Simulation summary

crystal & space group & observed & functional & calculated energy band gap [eV] \\
\hline
RbCu$_{2}$VS$_{4}$ & No. 40 & band gap 1.45 eV (optical measurement) & hybrid DFT (HSE06) & 2.15 \\